{"compound": "YPdGa2", "space_group": "Cmcm", "method": "r²SCAN", "calculated band gap [eV]": 0.00}
{"compound": "RuSi7", "space_group": "R-3", "method": "HSE06", "calculated band gap [eV]": 0.37}
{"compound": "MgGe2F6", "space_group": "Pmn21", "method": "DD-r2SCANH with spin-orbit coupling", "calculated band gap [eV]": 8.39}
{"compound": "Ag2SnTeSe2", "space_group": "Cmc21", "method": "HSE06+D3", "calculated band gap [eV]": 0.86}
{"compound": "NaLaAl4Si4", "space_group": "P2/m", "method": "r²SCAN", "calculated band gap [eV]": 0.00}
{"compound": "Ga3AlO6", "space_group": "R3", "system": "start: r²SCAN", "method": "GW (G₀W₀@r2SCAN)", "calculated band gap [eV]": 6.01, "expt.": "Al0.5Ga1.5O3 (alloy, monoclinic beta, C2/m): band gap = 5.15 eV (film, XPS energy loss onset)"}
{"compound": "TiTaWSb", "space_group": "Pmmm", "method": "r²SCAN", "calculated band gap [eV]": 0.00}
{"compound": "LiNi2P2", "space_group": "I4/mmm", "method": "r²SCAN", "calculated band gap [eV]": 0.00}
{"compound": "ZnGa2GeN4", "space_group": "I-42m", "method": "HSE06", "calculated band gap [eV]": 3.04, "expt.": "ZnGa2GeN4 (alloy, P63mc): band gap = 3.02 eV"}
{"compound": "Li18ZnNi3Mn4(CO3)8F18", "space_group": "P3", "method": "r²SCAN", "calculated band gap [eV]": 0.74}
{"compound": "SbP", "space_group": "Cmc21", "method": "HSE06 with spin-orbit coupling", "calculated band gap [eV]": 0.59}
{"compound": "Te2Se", "space_group": "P2/c", "method": "r2SCANh", "calculated band gap [eV]": 1.35}
{"compound": "AgBe3AlO5", "space_group": "R3m", "method": "HSE06", "calculated band gap [eV]": 3.54}
{"compound": "In2MoN4", "space_group": "Fd-3m", "method": "HSE06", "calculated band gap [eV]": 2.10}
{"compound": "Cs2ZnTe2", "space_group": "Ibam", "method": "HSE06", "calculated band gap [eV]": 2.90}
{"compound": "Bi2MoTe2", "space_group": "R-3m", "method": "r2SCAN+rVV10", "calculated band gap [eV]": 0.00}
{"compound": "Nb3Fe4ZnSb4", "space_group": "R3m", "method": "r²SCAN", "calculated band gap [eV]": 0.00}
{"compound": "ScSbO3", "space_group": "Pnma", "method": "TASK", "calculated band gap [eV]": 3.06}
{"compound": "NdCoC2", "space_group": "Cc", "method": "r²SCAN", "remark": "4f levels left out", "calculated band gap [eV]": 0.00}
{"compound": "Mg5ZnSn6Sb12", "space_group": "P1", "method": "HSE06", "calculated band gap [eV]": 0.87}
{"compound": "RuMo2Se4", "space_group": "P-1", "method": "G0W0 with spin-orbit coupling", "calculated band gap [eV]": 0.93, "expt.": "RuMo2Se4 (Chevrel phase, R-3): band gap = 1.3 eV"}
{"compound": "AlSiP", "space_group": "P3m1", "method": "r2SCAN+rVV10", "calculated band gap [eV]": 1.23}
{"compound": "GdSbSiO6", "space_group": "P312", "method": "HSE06", "calculated band gap [eV]": 5.81}
{"compound": "BaAgCuGeTe4", "space_group": "P31", "method": "HSE06", "calculated band gap [eV]": 1.11}